Calculations on K₂NaLiZn₂Se₄ [C222] with PBEsol yield a calculated E_g^dir of 1.532 eV.
With HSE06, we obtain for Sr₂CuInO₃S [P4/nmm] ((001)-plane biaxial strain: -0.8%) a lattice parameter a of 4.059 Å, a cell length c of 15.67 Å, a crystallographic density D_x of 5.577 g/cm^3, a mean nearest-neighbour distance of 2.260 Å, a shortest In–X distance (X in the first shell) of 2.067 Å and a longest In bond length in the first coordination shell of 2.087 Å. Experiment gives unstrained Sr2CuInO3S (P4/nmm) a = 4.092 Å (powder XRD).
Calculations on TaWMo2N4 [P-3m1] with r2SCAN yield a heat of formation of -0.56 eV atom⁻¹.
With r2SCAN+rVV10, we obtain for TiNbSe₄ [P2/m] ((001)-plane biaxial strain: +2%) a DOS within ~0.2 eV of E_F of 0.515 states/eV per atom, a strain energy of 7.654 meV atom⁻¹ and an average in-plane stress (tensile positive) of 2.824 GPa.
With PBEsol, we obtain for BeCdGe2Bi4 [I-4] a stiffness matrix element C33 of 61.17 GPa, a stiffness matrix element C44 of 22.69 GPa, a Poisson's ratio (Hill) of 0.325, a polycrystalline longitudinal sound velocity of 3.001 km s⁻¹, an aggregate shear-wave velocity V_S of 1.528 km s⁻¹ and a Debye temperature from elastic constants of 162.6 K.
Calculations on SnSi₄Ge₅ [R3m] with PET-MAD-S 1.6 (machine-learned potential) yield a minimum optical phonon frequency ω_min at the Γ point (imaginary modes negative) of 41.94 cm^-1.
Calculations on PdIn₂SnBi [P3m1] (with the lattice vectors of CuIn₂SnBi) with WC yield a DOS within ~0.2 eV of E_F of 0.451 states/eV per atom.
With r2SCAN, we obtain for Hf₄Cr [I4/m] (remark: without LO-TO splitting) a top zone-centre optical mode of 227 cm^-1.
Calculations on chalcopyrite zinc tin diphosphide [I4̄2d] with B3LYP yield a calculated E_g^dir of 1.976 eV. As measured, ZnSnP2 (I-42d) has a band gap of 1.62 eV.
Calculations on Cu2TeCl6 [R-3] with rVV10 yield a heat of formation of -0.69 eV atom⁻¹.
With HSE06, we obtain for ZrZnAl2 [P4/mmm] a DOS within ~0.4 eV of E_F of 0.211 states/eV per atom.
With PBEsol, we obtain for Hf₂ZrRh [P4/mmm] a DOS within ~0.2 eV of E_F of 0.920 states/eV per atom, an isotropic shear modulus μ (Hill approximation) of 53.84 GPa, a VRH Young's modulus of 142.6 GPa, a stiffness matrix element C11 of 198.5 GPa, a stiffness matrix element C12 of 122.5 GPa and a stiffness matrix element C13 of 101.9 GPa.